Simulation summary

[r²SCAN] B20 NiSi (P2₁3): bulk elastic modulus = 204 GPa; vs measured: bulk modulus 161 GPa (powder, diamond anvil cell XRD at room temperature)
[MACE-MPA-0 (machine-learned potential)] HfCoSiGe (Pm): bulk elastic modulus = 102 GPa
[MACE-MPA-0 (machine-learned potential)] In₃SrKP₄ (P4̄3m): bulk elastic modulus = 39 GPa
[PET-OMat-S (machine-learned potential)] Ga₄CrHf (Pmmm): bulk elastic modulus = 79 GPa
[GGA-PBEsol] GaInLi₂O₄ (P2/m): bulk elastic modulus = 116 GPa
[PET-MAD-S 1.6 (machine-learned potential)] zinc-blende SnC: bulk elastic modulus = 134 GPa
[r²SCAN+D3(BJ)-ATM] SnSi₃O₈ (Immm): bulk elastic modulus = 277 GPa
[r²SCAN] B2 ScCd (Pm-3m): bulk elastic modulus = 74 GPa
[MACE-MPA-0 (machine-learned potential)] HfZr2TiSi8 (Amm2): bulk elastic modulus = 143 GPa
[PBE+D3(BJ)] CaZnCl4 (P2/m): bulk elastic modulus = 21 GPa
[Stillinger-Weber (force field)] Zn₂SeTe (R3m): bulk elastic modulus = 78 GPa
[MACE-MPA-0 (machine-learned potential)] Rb₃As₅O₉ (P31m): bulk elastic modulus = 14 GPa
[r²SCAN+rVV10] B2 AlRh (Pm-3m), on the lattice of MnRh: bulk elastic modulus = 179 GPa
[PET-OMAD-S (machine-learned potential)] WMoO6 (P4/mmm): bulk elastic modulus = 226 GPa
[GGA-PBEsol] Hg₂SSe (P3m1): bulk elastic modulus = 55 GPa
[SevenNet-l3i5 (machine-learned potential)] Ag₂Li (P2/m): bulk elastic modulus = 57 GPa
[GGA-PBE] IrTe₂ (Pnnm): bulk elastic modulus = 103 GPa; vs measured: IrTe2 (P-3m1): bulk modulus 126 GPa
[PET-OMat-S (machine-learned potential)] CoNi4Pd5 (P-6m2): bulk elastic modulus = 177 GPa
[r²SCAN+rVV10] Mg3ZnO4 (Cmmm): bulk elastic modulus = 176 GPa
[PET-OMat-S (machine-learned potential)] Sn₂Cu₃Ag₃ (Pm): bulk elastic modulus = 83 GPa
[GGA-PBE] L12 AuAg₃, on the lattice of Ag3In: bulk elastic modulus = 68 GPa
[MACE-MPA-0 (machine-learned potential)] MnFe2 (P-3m1): bulk elastic modulus = 114 GPa
[MACE-MPA-0 (machine-learned potential)] CsH₂PO₃Te (Cm): bulk elastic modulus = 19 GPa
[GGA-PBE] TiZrPb₂O₆ (P4/mmm): bulk elastic modulus = 164 GPa; vs measured: PbZr0.5Ti0.5O3 (alloy): bulk modulus 76 GPa (ceramic, sample possibly porous)